First-principles data

Q: What does revTPSS give for wolframite InTaO4 (biaxially strained by +1% in the (001) plane)?
A: The computed energy gap is 3.76 eV.

Task: estimate the LDA result for K4SiCN4 in C2/m, #12.
Answer: computed energy gap 1.17 eV

Task: estimate the r2SCAN+rVV10 result for Ir2PdLi3 in Cmmm.
Answer: computed energy gap 0.00 eV

Task: estimate the PBEsol+D3(BJ) result for Rb4Na2AsP in P-6m2, #187 (in the unit cell of K4Na2AsP).
Answer: computed energy gap 0.46 eV

Q: What does HSE06 give for GaNbO4 in Pnc2?
A: The computed energy gap is 4.72 eV.

Q: What does OFR2 give for BaSr2MgO in P4/mmm, #123?
A: The computed energy gap is 0.00 eV.

Q: What does WC give for V3Mo3Al2C4 in P3m1, #156?
A: The computed energy gap is 0.00 eV.

Q: What does HSE06 give for Li2Al2SSe3 in C2, #5?
A: The computed energy gap is 4.06 eV.

Q: What does HISS give for TaAs in I41md, #109 (ε_[001] = +1.5%, uniaxial)?
A: The computed energy gap is 0.00 eV.

Q: What does revTPSS give for ordered Hg0.75Zn0.25Se in I-42m, #121?
A: The computed energy gap is 0.00 eV.

Experimentally, Sb2S2Se (alloy, Pnma) has a band gap of 1.42 eV (film, optical transmission).
Q: What does HSE06+D3(BJ) give for Sb2S2Se in R3m, #160?
A: The computed energy gap is 0.49 eV.

Task: estimate the HSE06 result for ScHfTi2C4 in P2/m, #10.
Answer: computed energy gap 0.00 eV

As measured, unstrained AgGaO2 (3-layer polytype, R-3m) has a band gap of 2.5 eV (powder, diffuse reflectance).
Q: What does GW (G0W0@HSE06) give for α-AgGaO2 (ε_[11-20] = +2%, uniaxial)?
A: The computed energy gap is 2.38 eV.

Task: estimate the MS2 result for HgZn3STe3 in P3m1, #156 (+2.4% (10-10) biaxial strain, out-of-plane dimension fixed).
Answer: computed energy gap 0.00 eV

Q: What does HSE06 give for Nb5Mo in Cmmm, #65 (ε_[010] = -1.2%, uniaxial)?
A: The computed energy gap is 0.00 eV.

Q: What does r2SCAN give for Na2LiTlI4 in Cmmm, #65 (biaxially strained by +1% in the (010) plane)?
A: The computed energy gap is 3.29 eV.

Q: What does PBEsol give for ZnGaNO in Pca21?
A: The computed energy gap is 1.26 eV.

As measured, Mo3Ir (Pm-3n) at ambient pressure has a band gap of 0 eV (a metal, no gap).
Q: What does HSEsol give for Mo3Ir in Pm-3n, #223 (under 5 GPa pressure)?
A: The computed energy gap is 0.00 eV.

Q: What does HSEsol give for Hg2Ge2P3Sb in C2, #5?
A: The computed energy gap is 0.44 eV.

Q: What does HSE06 give for CdZrO3 in Pnma, #62 (in the unit cell of CaZrO3)?
A: The computed energy gap is 3.98 eV.

Task: estimate the HSE06 result for Mg2YFe2 in I4/mmm, #139.
Answer: computed energy gap 0.00 eV

Task: estimate the MN12-SX result for Sr4Sb2O in I4mm, #107 (ε_[001] = -2%, uniaxial).
Answer: computed energy gap 1.59 eV

Q: What does HSE06 give for ordered GeSe0.5Te0.5 in R-3m, #166?
A: The computed energy gap is 0.51 eV.

Task: estimate the r2SCAN+D3(BJ)-ATM+SOC result for Ga2TeS4 in C2/m.
Answer: computed energy gap 1.63 eV

Task: estimate the PBE0 result for ScBiO3 in Cc (-1.5% biaxial strain in the (001) plane).
Answer: computed energy gap 4.69 eV

Q: What does r2SCAN+rVV10 give for GeO in P4/nmm, #129?
A: The computed energy gap is 1.03 eV.

In experiments on MgGeN2 (Pna21), the band gap is 4.28 eV (film, optical transmittance).
Task: estimate the r2SCANh result for MgGeN2 in R-3m, #166.
Answer: computed energy gap 3.75 eV

Task: estimate the HSE06 result for CaLaAuIn in F-43m, #216.
Answer: computed energy gap 0.00 eV

Task: estimate the LAK result for MgHgO2 in P63/mmc.
Answer: computed energy gap 2.29 eV

Q: What does PBEsol give for Ba2Rh in P63mc, #186?
A: The computed energy gap is 0.00 eV.

Q: What does PBEsol give for Zr4NiCu in I422, #97?
A: The computed energy gap is 0.00 eV.

Q: What does HSEsol give for Ba2NiGe in Cm, #8?
A: The computed energy gap is 0.00 eV.